oP10-iron tetraboride, +1% [010] uniaxial strain by MS2 → theoretical VBM–CBM gap 0.0 eV [experiment: unstrained FeB4 (Pnnm): band gap = 0 eV (a metal, no gap)]
zinc-blende GaN (space group F-43m), -2.4% uniaxial strain along [110] by HSE06@PBE → theoretical VBM–CBM gap 3.0 eV [experiment: unstrained GaN (zincblende, F-43m): band gap = 3.3 eV (0 K, direct)]
fcc Ar (space group Fm-3m) by HISS → theoretical VBM–CBM gap 11.0 eV [experiment: band gap = 14.2 eV (exciton series limit in absorption and reflection)]
tetragonal AuCu2AsSe4 (space group P-42m) by HSE12s → theoretical VBM–CBM gap 0.0 eV
hexagonal Zr4NiGaN2 (space group P-6m2), (0001) plane strained biaxially by -0.75% by SOGGA → theoretical VBM–CBM gap 0.0 eV
tetragonal AlSiTaO6 (space group P42nm) by hybrid DFT (HSE06) → theoretical VBM–CBM gap 4.0 eV
NaCu3S2 (space group R-3m) by hybrid DFT (HSE06) (remark: doubtful) → theoretical VBM–CBM gap 0.8 eV
rhombohedral NaLiGeTeO6 (space group R3) by r2SCAN-L → theoretical VBM–CBM gap 3.6 eV
monoclinic hafnium dioxide, (001) plane strained biaxially by -2.25%, remaining dimensions unchanged by HSE06@PBE → theoretical VBM–CBM gap 5.9 eV [experiment: unstrained HfO2 (monoclinic, P21/c): band gap = 5.7 eV]
trigonal Na2BeSnP2 (space group P3m1) by hybrid DFT (HSE06) → theoretical VBM–CBM gap 1.4 eV
C9H8BrNS (space group P-1), at 0.5 GPa by HSE06+D3 (remark: doubtful: the cells may differ in a second way, such as a distortion that only some of them made, so their differences needn't come from the stated change) → theoretical VBM–CBM gap 3.0 eV
Mg2AlSi2 (space group Immm), +1.6% uniaxial strain along [010], other dimensions held by N12-SX → theoretical VBM–CBM gap 0.0 eV